| formula | symmetry | method | result | measured |
|---|---|---|---|---|
| wurtzite AlSb | - | PET-OMAD-S+D3(BJ) (machine-learned potential) | single-crystal elastic constant C44 23.55 GPa; ν (Hill average) 0.284; estimated Vickers hardness (empirical correlation) 4.154 GPa; longitudinal sound velocity v_l (polycrystalline) 4.561 km/s; transverse acoustic velocity v_T in polycrystalline form 2.504 km/s; Debye temperature from elastic wave velocities 273.2 K | AlSb (F-43m): Knoop hardness 4 GPa, longitudinal speed of sound 4.91 km/s, transverse speed of sound 2.84 km/s; AlSb (sphalerite, F-43m): Debye temperature 295 K (300 K); AlSb (zincblende, F-43m): Poisson's ratio 0.33 |
| CdZnNI | R3m | GGA-PBE | crystal density 6.695 g/cm^3; mean nearest-neighbor separation 2.472 Å; lattice constant a 3.611 Å; lattice parameter c 21.00 Å; mean Cd-site bond distance (CN = 3) 2.547 Å | - |